{"compound": "PbSeSnTe", "space_group": "R3m", "system": "-2.4% [0001] uniaxial strain", "method": "rev-vdW-DF2", "volume [Å³/atom]": 31}
{"compound": "BeCo₂Ti", "space_group": "Fm3̄m", "system": "+0.75% biaxial strain parallel to (110)", "method": "PET-OMat-S (machine-learned potential)", "volume [Å³/atom]": 11}
{"compound": "Sn", "space_group": "Pm-3m", "method": "DFT-PBEsol", "volume [Å³/atom]": 28, "experiment": "Sn (I41/amd): volume 27.06 Å³/atom (298 K, diffraction)"}
{"compound": "ScNbO4", "space_group": "P-4m2", "system": "at 12 GPa", "method": "DFT-PBEsol", "volume [Å³/atom]": 10}
{"compound": "Ba₂Cu₃LuO₆", "space_group": "P4/mmm", "method": "DFT-r2SCAN", "volume [Å³/atom]": 15, "experiment": "volume 14.55 Å³/atom (diffraction)"}
{"compound": "PbSrRu2O6", "space_group": "Fm-3m", "system": "at 1.5 GPa", "method": "DFT-PBEsol", "volume [Å³/atom]": 12}
{"compound": "Ge₃Pb₂Si", "space_group": "Cm", "method": "DFT-r2SCAN", "volume [Å³/atom]": 28}
{"compound": "AlN₄ScY₂", "space_group": "P2/m", "method": "DFT (LDA)", "volume [Å³/atom]": 12}
{"compound": "Ge₇S₂Se₅", "space_group": "Immm", "method": "DFT-PBE", "volume [Å³/atom]": 22}
{"compound": "AlN₆Sc₅", "space_group": "P4/mmm", "method": "DFT-r2SCAN", "volume [Å³/atom]": 11}
{"compound": "AuNiSn₈", "space_group": "C222", "system": "-1.5% [010] uniaxial strain", "method": "DFT-PBEsol", "volume [Å³/atom]": 23}
{"compound": "Co₂Fe₃Ti", "space_group": "Cmmm", "system": "-2% biaxial strain parallel to (010)", "method": "EAM (force field)", "volume [Å³/atom]": 12}